Q: What does DFT-PBE give for 2H-InAs (+2% uniaxial strain along [1-100])?
A: The lattice constant a is 4.426 Å, the lattice constant c is 7.152 Å, the density is 5.266 g/cm³, the mean distance to the nearest neighbour is 2.684 Å, the shortest distance from As to its first shell of neighbours is 2.684 Å and the longest distance from As to its first shell of neighbours is 2.699 Å.
In experiments on unstrained InAs (cubic -43m, F-43m), the density is 5672 kg/m³. In experiments on unstrained InAs (wurtzite, P63mc), a = 4.274 Å.

Task: estimate the hybrid DFT (HSE06) result for an ultrathin sheet of SnP<sub>2</sub>S<sub>6</sub>.
Answer: computed smallest direct gap 2.408 eV

Task: estimate the PET-OMat-S (machine-learned potential) result for ordered HgS<sub>0.5</sub>Te<sub>0.5</sub> (P3m1) (remark: without LO-TO splitting).
Answer: top optical phonon 218 cm-1

Q: What does DFT (r2SCAN) give for Cu<sub>2</sub>GaVSe<sub>4</sub> (I-4) (on the lattice of Cu2GaAlSe4)?
A: The largest spin moment on one atom is 1.777 μB.

Q: What does PET-OMat-S (machine-learned potential) give for SnSi4 (C2/m)?
A: The bulk modulus is 73 GPa.

Task: estimate the RPBE result for Ni4GeSi (P-6m2) (remark: doubtful: it includes the strain energy of another functional's geometry).
Answer: energy of formation -0.35 eV/atom

Q: What does PW91 give for L10 NiFe (P4/mmm) (remark: doubtful: it includes the strain energy of another functional's geometry)?
A: The energy of formation is -0.08 eV/atom.

Q: What does revPBE give for an ultrathin sheet of PtTe<sub>2</sub> (+2% biaxial strain in its plane)?
A: The ionization energy is 4.81 eV.

Q: What does SCAN give for full-Heusler MnFe<sub>2</sub>Si?
A: The volume is 10.5 Å³/atom.
Measurements on it find a volume of 10.92 Å³/atom (diffraction).

Task: estimate the DFT-PBEsol result for WSi (Cmmm).
Answer: elastic Debye temperature 364.1 K

Task: estimate the LDA+U result for a sheet of CrCl3.
Answer: net moment 0.00 μB/atom

Task: estimate the RPBE result for W<sub>5</sub>Co (Cmmm) (at 7.5 GPa).
Answer: net moment 0.32 μB/atom

Q: What does MACE-MPA-0+D3(BJ) (machine-learned potential) give for a sheet of PtO2 (+0.8% biaxial strain in its plane) (remark: without LO-TO splitting)?
A: The top optical phonon is 510 cm-1.

Task: estimate the rev-vdW-DF2 result for ordered Sn<sub>0.75</sub>Ge<sub>0.25</sub>O (Cm) (+1% uniaxial strain along [001]).
Answer: volume 17.1 Å³/atom

Task: estimate the DFT-PBEsol result for Co3Pt2Ni3 (P-4m2).
Answer: volume 11.7 Å³/atom

Q: What does optB86b-vdW give for Ta<sub>5</sub>VN<sub>6</sub> (P-62m)?
A: The density of states within about 0.4 eV of the Fermi level is 0.163 states/eV per atom.